crystal, symmetry, experiment, method, remark, result
hexagonal ferric selenite (Fe2(SeO3)3), P63/m, -, r²SCAN0, -, spin contribution to the Fe magnetic moment 4.06 Bohr magnetons
orthorhombic lanthanum ferrite, -, ordered moment 4.6 μB (for Fe), optB88-vdW, -, spin contribution to the Fe magnetic moment 2.56 Bohr magnetons
B35 iron germanide, -, "ordered moment 1.5 μB (B35-type hexagonal kagome (CoSn type), single crystal, for Fe, neutron scattering)", r2SCAN, -, spin contribution to the Fe magnetic moment 2.34 Bohr magnetons
CuAl2-type iron digermanide, -, ordered moment 1.2 μB (for Fe), PBE+D3, -, spin contribution to the Fe magnetic moment 1.34 Bohr magnetons
Fe2As, P4/nmm, "ordered moment 1.28 μB (for Fe, neutron diffraction)", r²SCAN+rVV10, -, spin contribution to the Fe magnetic moment 2.91 Bohr magnetons
inverse Heusler Fe2CoSi, -, -, B3LYP, -, spin contribution to the Fe magnetic moment 2.98 Bohr magnetons; spin contribution to the Co magnetic moment 1.57 Bohr magnetons
L12 FeNi3, Pm-3m, "ordered moment 2.97 μB (Cu3Au type (L1_2), for Fe, 298 K, neutron diffraction and magnetization), ordered moment 0.62 μB (for Ni, neutron diffraction)", BLYP, -, spin contribution to the Fe magnetic moment 2.92 Bohr magnetons; spin contribution to the Ni magnetic moment 0.67 Bohr magnetons
cubic iron monoaluminide (FeAl), Pm-3m, ordered moment 0 μB (for Fe), BEEF-vdW, -, spin contribution to the Fe magnetic moment 1.34 Bohr magnetons
CaFe4Sb12, Im-3, -, HSE06+D3, -, spin contribution to the Fe magnetic moment 1.81 Bohr magnetons
kamiokite (Fe2Mo3O8), -, "ordered moment 4.61 μB (hexagonal polar, for Fe, 1.7 K, neutron powder diffraction)", r²SCAN+D3, D3 may have made this false, spin contribution to the Fe magnetic moment 3.52 Bohr magnetons; spin contribution to the Mo magnetic moment 0.08 Bohr magnetons
spinel zinc ferrite, -, "ordered moment 4 μB (spinel, for Fe, extrapolated to 0 K)", RPBE, -, spin contribution to the Fe magnetic moment 3.71 Bohr magnetons; spin contribution to the O magnetic moment 0.08 Bohr magnetons
cubic LaFe4Sb12, Im-3, -, PBE, -, spin contribution to the Fe magnetic moment 0.33 Bohr magnetons
szomolnokite (FeSO4·H2O), C2/c, -, r²SCAN+rVV10, -, spin contribution to the Fe magnetic moment 3.41 Bohr magnetons
D03 Fe3Ga, Fm-3m, "ordered moment 1.5 μB (for Fe, 298 K, site A)", PBE+D3, -, spin contribution to the Fe magnetic moment 2.40 Bohr magnetons
inverse spinel magnesium ferrite, Imma, "MgFe2O4 (spinel, Fd-3m): ordered moment 2.48 μB (for Fe, Fe3+ on octahedral B site, 14 mol% Mg on A sites, neutron diffraction)", LDA, -, spin contribution to the Fe magnetic moment 3.01 Bohr magnetons
cubic terbium iron garnet (Tb3Fe5O12), Ia-3d, -, BEEF-vdW, 4f moments left out, spin contribution to the Fe magnetic moment 3.65 Bohr magnetons
tetragonal FeSb2O4, P42/mbc, "ordered moment 3.8 μB (for Fe, 4.2 K)", optB86b-vdW, -, spin contribution to the Fe magnetic moment 3.32 Bohr magnetons
FeGe(OH)6, P1, -, vdW-DF-cx, -, spin contribution to the Fe magnetic moment 3.41 Bohr magnetons
kagome Fe3Sn2, R-3m, "ordered moment 2.02 μB (rhombohedral, for Fe, 4.2 K)", vdW-DF2, -, spin contribution to the Fe magnetic moment 2.23 Bohr magnetons
CaFeSi2O6, C2/c, -, revTPSS, -, spin contribution to the Fe magnetic moment 3.40 Bohr magnetons
cubic PrFe4P12, Im-3, -, r²SCAN0, 4f moments left out, spin contribution to the Fe magnetic moment 0.22 Bohr magnetons
D03 triiron aluminide, -, "ordered moment 2.14 μB (D03, for Fe, the other Fe site, not Fe1)", OFR2, -, spin contribution to the Fe magnetic moment 2.42 Bohr magnetons